Computed values

CuBeP (R3̄m)
functional: DFT (PBEsol)
average volume per atom: 12.3 A^3/atom

Ag2MnSnSe4 (I-42m)
functional: HSE06 hybrid DFT
average volume per atom: 27.5 A^3/atom

SnNbS₄ (C2/m)
functional: PBEsol+DMFT
largest local d moment surviving at long times in the paramagnet: 0.223 Bohr magnetons
maximum instantaneous local moment of a d shell: 1.671 Bohr magnetons
mass enhancement factor: 1.143

GaZnIr₂ (Fm3̄m)
functional: HSEsol
average volume per atom: 13.3 A^3/atom

GaCu₂Mn (Fm3̄m)
functional: DFT-LDA
average volume per atom: 12.0 A^3/atom

Zn₂CdO₃ (P6₃mc)
functional: DFT (PBEsol)
formation energy: -1.28 eV atom⁻¹

SnSiSSe₃ (P3m1)
functional: sX-LDA
calculated band gap: 0.64 eV

Zn₂SnPbTe₄ (C2/m)
functional: PET-MAD-S 1.6 (machine-learned potential)
remark: without LO-TO splitting
highest Γ-point phonon frequency: 134 cm^-1

InCdRbF₆ (P312)
functional: DFT (PBEsol)
ε(0): 5.4

Al₄S₄TeSe (Imm2)
functional: r2SCAN meta-GGA
average volume per atom: 25.2 A^3/atom

In₅P₂N₂Sb (Cm)
functional: mTASK
N(E) within ~0.4 eV of EF: 0.073 states/eV per atom

Co₂Ru₃Mo (P6̄m2)
functional: HSE06 hybrid DFT
remark: doubtful; without LO-TO splitting
highest Γ-point phonon frequency: 288 cm^-1

Mg2NBr (R-3m)
functional: PET-OMat-S+D3(BJ) (machine-learned potential)
remark: without LO-TO splitting
highest Γ-point phonon frequency: 441 cm^-1

Cd3Mg2S4Se (R3m)
functional: r2SCAN meta-GGA
harmonic mean of the directional hole effective masses: 0.470 mₑ

Sn₄PbSe₅ (R3̄m)
functional: BEEF-vdW
remark: without LO-TO splitting
highest Γ-point phonon frequency: 148 cm^-1

FeSi-type AlPd
functional: rSCAN
N(E) within ~0.2 eV of EF: 0.257 states/eV per atom

In₃PAs₂ (Imm2)
functional: HISS
calculated minimum direct energy gap: 0.997 eV
experiment: In3PAs2 (alloy, F-43m): band gap 0.7 eV (0 K, transmission edge and photoluminescence)

CrZnF₆ (R3̄), -2.4% uniaxial strain along [0001]
functional: HSE06 hybrid DFT
net magnetic moment μ: 0.25 Bohr magnetons per atom

HfTiW4 (F-43m)
functional: HSE06 hybrid DFT
average volume per atom: 17.6 A^3/atom

Ge₂Te₃ (P3̄1m)
functional: r²SCAN+rVV10
cell length a: 6.940 Å
c: 7.064 Å
theoretical density: 5.951 g/cm^3
average nearest-neighbor distance ⟨dNN⟩: 2.614 Å
avg. distance from Ge to its 4 NNs: 2.733 Å

Y4In3GaSe2 (Pm), +2.4% uniaxial strain along [010], other dimensions held
functional: DFT-LDA
N(E) within ~0.2 eV of EF: 0.245 states/eV per atom

HgCsRbTe (F4̄3m)
functional: PET-OMat-S (machine-learned potential)
isotropic aggregate VP: 1.984 km/s
vt (polycrystal): 1.156 km/s
elastic Debye temperature θD: 107.5 K

Zn₄SeTe₃ (P3m1)
functional: HSE06 hybrid DFT
formation energy: -0.66 eV atom⁻¹

B2 NiAl (Pm-3m)
functional: EAM (force field)
remark: without LO-TO splitting
highest Γ-point phonon frequency: 323 cm^-1